Computed values

Crystal; Symmetry; Functional; Result; measured
ReTi₃B₆; Amm2, No. 38; r²SCAN; "D_calc 7.22 g cm⁻³; energy above the lowest-energy combination of other phases 50 meV/atom; cohesive energy Ec 6.83 eV per atom; DOS at the Fermi level 0.30 per eV per atom"; -
rhombohedral BiFeO3; R3c; PBE+U, of the electrons alone; "RI 2.837; birefringence magnitude 0.184"; "size of the birefringence 0.34 (at 550 nm, optically negative, 297 K, retardation measured on an oblique cut); BiFeO3 (R3c): refractive index 2.6 (film, at 635 nm, transmission)"
MgMnB4; Cmmm; GGA-PBE; cell volume per atom 9 Å3/atom; -
LuSF; R3̄m, No. 166; r²SCAN; calculated band gap Eg 2.9 eV; -
PtTe₂; P3̄m1, No. 164; r2SCAN with spin-orbit coupling; energy gap at the r²SCAN level with spin–orbit interaction 0.00 eV; -
RbNa2Nb3O9; P3c1; HSE; calculated smallest direct gap 3.89 eV; -
Li2PdH2; I4/mmm; anisotropic Eliashberg theory in r2SCAN; anisotropic Migdal–Eliashberg critical temperature Tc calculated with r²SCAN 0.0 K; -
Zn₃SbBr₃; R3m, No. 160; r2SCAN+rVV10; total magnetic moment per atom 0.0 μB/atom; -